DFT results

Compound & Space group & System & Functional & Remark & Result & lab value \\
\hline
Sc2CS & R3m & -1% isotropic strain within the (0001) plane & r2SCAN meta-GGA & - & (0001) out-of-plane strain 0.363 % & - \\
WVIr2 & P4/mmm & - & r2SCAN meta-GGA & - & density of states within about 0.2 eV of the Fermi energy 0.753 states/eV per atom; mean Fermi velocity ⟨v_F⟩ 4.921 10⁵ m/s; polarization-averaged intraband plasma energy 7.120 eV; bare in-plane plasma frequency ω_p,ab 7.437 eV; intraband plasma frequency ω_p (E ∥ c) 6.441 eV; product of resistivity and electron mean free path, averaged over directions 6.530 10⁻¹⁶ Ω m² & - \\
CdSbBr & P21/m & - & rVV10 & without LO-TO splitting & highest optical phonon frequency at Γ 176 cm-1 & - \\
ScHfZn4 & P4/mmm & - & r2SCAN meta-GGA & - & atomic volume 17 Å3/atom & - \\
Ni6Zn2N & Fm-3m & - & rev-vdW-DF2 & - & calculated band gap E_g 0.0 eV & - \\
BAl4AsSb4 & R3m & - & PET-OMAD-S (machine-learned potential) & without LO-TO splitting & highest optical phonon frequency at Γ 547 cm-1 & - \\
BeMg3S4 & P-43m & - & r2SCAN meta-GGA & doubtful & hole eff. mass (directional harmonic avg.) 0.755 m0 & - \\
Zn2GeSiN4 & I-42m & - & HSE06 hybrid DFT & - & calculated band gap E_g 3.2 eV & - \\
PtRuCuAl & P42/mmc & - & HSE06 hybrid DFT & doubtful & softest optical mode frequency at q = 0 (negative if unstable) 86.02 cm-1 & - \\
NaK2AgO2 & I4/mmm & - & DFT-LDA & - & calculated minimum direct energy gap 1.308 eV & - \\
tetragonal AgGaS2 & - & - & DFT (PBEsol) & - & G_Hill 21.94 GPa; Hill-averaged Young's modulus 59.79 GPa; single-crystal elastic constant C11 94.10 GPa; single-crystal elastic constant C12 65.01 GPa; single-crystal elastic constant C13 62.58 GPa; single-crystal elastic constant C33 85.51 GPa & shear modulus = 19 GPa, Young's modulus = 52 GPa, C11 = 87.9 GPa (tetragonal, single crystal, 298 K), C12 = 58.4 GPa (chalcopyrite, Brillouin scattering), C13 = 59.2 GPa (chalcopyrite, Brillouin scattering), C33 = 75.1 GPa (chalcopyrite) \\
LuGeNO2 & Imma & - & HSE06 hybrid DFT & - & electron band mass 0.73 m0 & - \\
LiSrN & P42/mmc & - & r2SCAN meta-GGA & - & atomic volume 18 Å3/atom & - \\
In4PNSb2 & Amm2 & - & PET-OMat-S (machine-learned potential) & without LO-TO splitting & highest optical phonon frequency at Γ 407 cm-1 & - \\
ordered Hf0.25Zr0.75N & Pmmm & - & PET-MAD-S 1.6 (machine-learned potential) & without LO-TO splitting & highest optical phonon frequency at Γ 501 cm-1 & - \\
rhombohedral Se & R-3 & - & DFT-LDA & - & atomic volume 23 Å3/atom & volume = 27.51 Å³/atom (diffraction) \\